Simulation summary

Crystal & Symmetry & Functional & Result & lab value \\
\hline
Al1 In1 S3 & Cmc2$_{1}$ & r2SCAN+rVV10 & largest principal effective mass of holes 3.34 m₀; splitting between the top two valence bands at the VBM 0.47 eV; smallest splitting between the lowest and next conduction bands near the conduction band minimum 0.81 eV; minimum splitting between the top two valence bands near the VBM 0.06 eV; mean valence-band hole mass parallel to the layers 1.90 m₀ & - \\
Pb1 Se2 Tl1 & I$\bar{4}$2m & DFT (r2SCAN) & mean atomic volume 28.5 Å3/atom & - \\
Rb1 Sb3 Se5 & Pnma & r2SCAN+rVV10 & mean atomic volume 30.7 Å3/atom & Rb1 Sb3 Se5 (P21/c): volume = 29.61 Å³/atom (diffraction) \\
PbO & Pnma & r2SCAN+rVV10 & lowest optical phonon frequency at Γ 16 cm-1; highest Γ-point phonon frequency including LO–TO splitting 534 cm-1 & - \\